Formula	Space group	System	Functional	Remark	Result	experiment
ordered AuI0.5Cl0.5	I41md, #109	-	DD-r²SCANH with spin-orbit coupling	-	offset of the lowest direct gap above the band gap computed with DD-r²SCANH 0.00 eV	-
LiTi2O2	R-3m	-	r²SCAN	-	theoretical electronic band gap 0.00 eV	-
TiCl3 (titanium trichloride)	R32, #155	-	PBE	-	atomic volume 24.0 Å^3/atom	TiCl3 (R-3): volume = 24.04 Å³/atom (diffraction)
Be2N2Zn	I4/mmm, #139	-	PBEsol	-	volumetric mass density 3.69 g cm⁻³	-
CoMnO3	C2/m, #12	-	r²SCAN	-	maximum local moment m_max 2.59 μB; μ_0M_s 0.00 T; abs((N_↑ − N_↓)/(N_↑ + N_↓)) at E_F 100 %; energy by which FM order is favored over the best competing order -145 meV per magnetic atom	CoMnO3 (ilmenite, R-3): saturation magnetisation = 0.161 T (298 K)
calcite-type vanadium borate	R-3c, #167	-	PBEsol	-	W (frontier d-orbital bandwidth) 1.21 eV; largest transfer integral within the frontier d-band manifold 0.157 eV; spread of the on-site energies of the frontier d orbitals 0.16 eV	-
CoF6PdRb2	Fm-3m, #225	-	HSE06	-	Heyd–Scuseria–Ernzerhof (HSE06) energy gap E_g 2.76 eV	-
CrN5SrU2	Immm, #71	-	r²SCAN	-	formation energy per atom -1.40 eV/atom	-
orthorhombic NaClO4	Cmcm	-	r²SCAN	-	G 12.7 GPa; Young's modulus (Y) 33 GPa	-
Ba2O3SSi	Cmc21, #36	-	PBE	-	atomic volume 21.5 Å^3/atom	-
Cs2HfO12W3	R-3m, #166	-	HSE06	-	theoretical smallest direct gap 4.03 eV	-
cubic cesium lead bromide	-	-	HSEsol	-	theoretical smallest direct gap 2.02 eV; theoretical SOC-corrected band gap 0.72 eV; volumetric mass density 4.74 g cm⁻³; decomposition energy (negative if stable) 21 meV/atom	CsPbBr3 (orthorhombic, Pnma): density = 4.86 g/cm³
LaScSe3	Pnma, #62	-	r²SCANh	-	net spin moment 0.00 Bohr magnetons per atom	-
ThCr2Si2-type Ir2LaSi2	-	-	PBEsol	-	net spin moment 0.00 Bohr magnetons per atom	-
Br6CaRa2	P21/c, #14	-	r²SCAN+rVV10	-	volumetric mass density 5.07 g cm⁻³; decomposition energy (negative if stable) 18 meV/atom; cohesive energy E_c 4.03 eV/atom	-
Ca6MoO12W	P-1, #2	-	r²SCAN	-	net spin moment 0.00 Bohr magnetons per atom	-
SnZr3	Pm-3m, #221	-	r²SCAN	-	theoretical electronic band gap 0.00 eV	SnZr3 (A15, Pm-3n): band gap = 0 eV (a metal, no gap)
ClLa2O2	P4/nmm, #129	-	r²SCAN+rVV10, from the Fermi surface	-	mean intraband plasma frequency 1.62 eV	-
BaBi2CdNa2	Pmc21, #26	-	r²SCAN+rVV10	-	atomic volume 32.4 Å^3/atom	-
GaZr4Se4S4	F-43m	-	PBE	-	theoretical electronic band gap 0.00 eV	-
Gd2MnO5Rb	P4/mbm, #127	-	PBE	-	formation energy per atom -2.56 eV/atom	-
Rb2NaMoF6	Fm-3m	-	PBE	-	net spin moment 0.00 Bohr magnetons per atom	-
BaEuO5Sc2	P4/mmm, #123	-	PBE	-	net spin moment 0.00 Bohr magnetons per atom	-
AlTc	P4/nmm, #129	-	r²SCAN	-	atomic volume 14.0 Å^3/atom	-
Mn2CrTe3	P63/mcm	-	r²SCAN+rVV10	-	formation energy per atom -0.47 eV/atom	-
SbSBr	Pmc21	-	r²SCAN+D4	-	net spin moment 0.00 Bohr magnetons per atom	-
barium monoferrite (BaFe2S4)	I4/m	-	r²SCAN linear response	-	magnon bandwidth from linear-response theory 262 meV; Curie-Weiss temperature from linear response -2500 K; linear-response magnon speed 111.1 km s⁻¹	-
Bi3Br2NaO4	Amm2, #38	-	r²SCANh	-	theoretical smallest direct gap 3.92 eV; volumetric mass density 7.44 g cm⁻³; decomposition energy (negative if stable) -28 meV/atom	-
FLiO5V2	Cm, #8	-	r²SCAN+U	the crystal is unstable	anodic limit vs. Li 3.75 V; cathodic limit vs. Li 3.94 V	-
AlTc2	I4/mmm, #139	-	r²SCAN	-	atomic volume 13.9 Å^3/atom	-
VO2 (vanadium dioxide)	Cm, #8	-	r²SCAN+U	-	volumetric mass density 4.70 g cm⁻³; decomposition energy (negative if stable) 50 meV/atom	VO2 (P21/c): density = 4.65 g/cm³
Ni3PdS4	P42/m, #84	compare: mixture	RPBE against the same mixture	-	energy above the competing-phase mixture (RPBE) 14 meV/atom	-